- tetragonal AgCdCuSiTe4 [I-4, #82], (001)-plane biaxial strain: -0.8%: HSEsol theoretical energy band gap 1.10 eV
- Mn2Co3Si [P63/mmc]: SOGGA volume 11.2 Å³/atom
- orthorhombic Au2GeS2Se2Sr [P21212, #18], P21212-ordered, unlike-pair fraction 54%: WC (remark: doubtful: it includes the strain energy of another functional's geometry) ΔE_f -0.60 eV/atom
- Ga2BN3 [Imm2], at 2.5 GPa: DFT-PBEsol volume 9.2 Å³/atom
- monoclinic CaGaPd [P21/c, #14]: r²SCAN+SOC N(E) within ~0.4 eV of E_F 0.383 states/eV per atom
- orthorhombic Al2Cu2Hf2IrPt [Pmmm, #47]: DFT (r2SCAN) N(E) within ~0.4 eV of E_F 0.364 states/eV per atom, relative energy E_rel (reference: P-4m2 ordering) 110.8 meV per atom
- orthorhombic Co3Ni3Pt2 [Pmmm, #47]: DFT (r2SCAN) N(E) within ~0.2 eV of E_F 0.810 states/eV per atom, electron spin polarization in an energy window around E_F -65.85 %, maximum site-projected spin moment 2.030 μ_B
- monoclinic BaBi2 [P21/m, #11]: DFT (r2SCAN) ΔE_f -0.80 eV/atom
- triclinic C5H6N2O5 [P-1, #2]: r²SCAN+rVV10 hole effective mass m_h* harmonically averaged over directions 2.147 m_0
- tetragonal MnZn [P4/mmm, #123]: DFT-PBEsol bulk modulus K 120 GPa
- rhombohedral LiO2Yb [R-3m, #166]: hybrid DFT (HSE06) (remark: 4f levels left out) theoretical lowest direct bandgap 6.853 eV, hole effective mass m_h* harmonically averaged over directions 1.595 m_0
- hexagonal AsBiK6 [P-6m2, #187], (10-10)-plane biaxial strain: +1%: hybrid DFT (HSE06) theoretical lowest direct bandgap 0.493 eV, strain-induced change in total energy 0.602 meV per atom, avg. in-plane stress (+ = tension) 0.241 GPa
- orthorhombic BiIn4P2Sb [Pmm2, #25], ε_[100] = -0.5%, uniaxial: DFT (r2SCAN) length of lattice vector a 4.402 angstrom, length of lattice vector b 8.870 angstrom, lattice parameter c 6.323 angstrom, mass per unit volume 5.729 g/cc, average distance from each atom to its closest neighbor 2.668 angstrom, distance from bismuth to the closest atom in its first coordination shell 2.855 angstrom
- hexagonal TeZn [P6422, #181]: QSGW theoretical energy band gap 1.75 eV; vs lab value: TeZn (F-43m): band gap = 2.26 eV
- hexagonal IrLa3Ni2Pb3 [P-62m, #189], (0001)-plane biaxial strain: -1.5%: DFT-PBEsol theoretical energy band gap 0.00 eV
- monoclinic C5H5NO3S [P21/c, #14], external pressure of 6 GPa: vdW-DF-C09 m_e* 1.64 m_0